Simulation summary

| Crystal | Symmetry | Case | Method | Remark | Result | experiment |
|---|---|---|---|---|---|---|
| Zn3LaSrNaO6 | P1 | - | r²SCAN | - | bulk modulus 94 GPa | - |
| ReRb3O5(100) surface | P2_1/c | - | r²SCAN | - | specific surface energy 0.25 J/m^2 | - |
| Heusler Co2MnSi | Fm-3m | - | r²SCAN | - | ΔH_f -0.48 eV/atom | formation enthalpy = -169.6 kJ/mol (powder, 298 K, high-temperature direct synthesis calorimetry) |
| Al2Co4O9 | P-3c1 | - | r²SCAN | - | bulk modulus 272 GPa | - |
| beta-MoGe2 | I4/mmm | - | GGA-PBEsol | - | bulk modulus 181 GPa | - |
| Ru2CaH6 | Pnma | - | HSE06 | - | calculated VBM–CBM gap 1.76 eV | - |
| MnCu | P4/nmm | - | r²SCAN | - | shear modulus 49 GPa; elastic modulus 130 GPa | - |
| Mg2InSbTe2 | Pmn21 | - | r²SCAN+rVV10 | - | volume per atom 33.9 A^3/atom | - |
| VCo2O4 | P4_1 | - | r²SCAN+U | - | volume per atom 10.6 A^3/atom | - |
| tungsten(VI) oxide | P6cc | temperature: 300 | HSE06 | - | BTE-predicted c-direction phonon thermal conductivity κ_ph at 300 K in HSE06 11.65 W m⁻¹ K⁻¹ | - |
| Pd2CsP2 | I4/mmm | - | r²SCAN | - | net magnetic moment μ 0.00 Bohr magnetons per atom | - |
| VAg3Te4 | P-43m | - | r²SCAN+rVV10 | - | volume per atom 31.5 A^3/atom | - |
| InPtZrLi | F-43m | carriers: holes | a model fitted to full electron-phonon transport (PBEsol, on bands fitted to HSE06's, with spin-orbit coupling) | not converged | optimised power factor S²σ for hole doping (directional mean, model calibrated on full matrix elements) 42 μW/(cm K²) | - |
| ZnBe4(CN2)5 | P42/mmc | - | r²SCANh | - | electronic contribution to the dielectric constant 2.74; lowest optical phonon frequency at Γ 26 cm-1; top of the phonon spectrum at Γ with the LO–TO correction applied 2317 cm-1 | - |
| Ag4Mg8Ca(321) surface | I4/mmm | - | r²SCAN | - | specific surface energy 0.88 J/m^2 | - |
| NiBe5Te6 | P4_2/mmc | temperature: 300 | r²SCAN | - | r2SCAN Boltzmann-transport lattice thermal conductivity κ_l along the best-conducting direction at 300 K 32.24 W m⁻¹ K⁻¹; lattice contribution to the thermal conductivity at 300 K (directional average, single isotope per element, r2SCAN + BTE) 30.87 W m⁻¹ K⁻¹; four-phonon scattering rate of heat-carrying phonons normalized to their total rate at 300 K (Boltzmann equation, r2SCAN functional) 8.1 %; Λ at κ_cum/κ_L = 0.5 (r2SCAN phonon BTE, 300 K) 88.0 nm; r2SCAN phonon thermal conductivity in the a direction at 300 K from Boltzmann transport theory 32.24 W m⁻¹ K⁻¹; lattice thermal conductivity along the b axis at 300 K (BTE, r2SCAN) 32.24 W m⁻¹ K⁻¹ | - |
| Sr3Hg3Sb4 | P2/m | - | r²SCAN | - | Λ at κ_cum/κ_L = 0.5 (r2SCAN phonon BTE, 300 K) 18.2 nm; four-phonon scattering rate of heat-carrying phonons normalized to their total rate at 300 K (Boltzmann equation, r2SCAN functional) 11.8 % | - |
| Be2Ge3O8 | Pmn2_1 | - | r²SCAN | - | volume per atom 8.6 A^3/atom | - |
| Na2Li2Zn15 | R-3m | (01-12) surface | r²SCAN | - | work function φ 3.79 eV | - |
| AlBa3O4F | I4/mcm | - | r²SCAN | without LO-TO splitting | top zone-centre optical mode 702 cm-1 | - |
| LaAsSe | Pnma | - | r²SCAN+rVV10 | - | net magnetic moment μ 0.00 Bohr magnetons per atom | - |
| Ti8ZrCa7N16(100) surface | P4mm | - | r²SCAN | - | specific surface energy 1.21 J/m^2 | - |
| BeSi2B2 | Pnma | - | r²SCAN | - | bulk modulus 152 GPa | - |
| Li3Rh2Ge | P-3m1 | - | r²SCAN | - | bulk modulus 82 GPa | - |
| CF-type monocalcium aluminate | - | - | r²SCAN | - | volume per atom 9.4 A^3/atom | CaAl2O4 (P21/c): volume = 12.76 Å³/atom (diffraction) |
| Ni3Mg2Ge | R-3m | - | GGA-PBEsol | - | electrical resistivity at 300 K 11.4 micro-ohm cm | - |
| Au2Bi4O9 | P-42_1c | - | HSE06 | - | volume per atom 15.7 A^3/atom | Au2Bi4O9 (Pbca): volume = 15.05 Å³/atom (diffraction) |
| rutile PtO2 | P42/mnm | (210) surface | r²SCAN | - | specific surface energy 1.52 J/m^2 | - |
| NiHgO2 | R-3m | temperature: 300 | r²SCAN+U | - | four-phonon contribution to the total scattering rate of heat-carrying phonons at 300 K (BTE, r2SCAN+U) 9.0 %; phonon mean free path at 50% cumulative lattice thermal conductivity at 300 K (BTE, r2SCAN+U) 62.5 nm | - |
| AlZnON | Pca2_1 | - | r²SCANh | without LO-TO splitting | top zone-centre optical mode 773 cm-1 | - |
| PTO | R3m | - | r²SCANh | - | static dielectric constant ε_0 184.4 | PbTiO3 (tetragonal perovskite, P4mm): static permittivity = 200 (298 K) |
| MgRb2GeTe4(11-1) surface | C2/c | - | r²SCAN+rVV10 | - | specific surface energy 0.27 J/m^2 | - |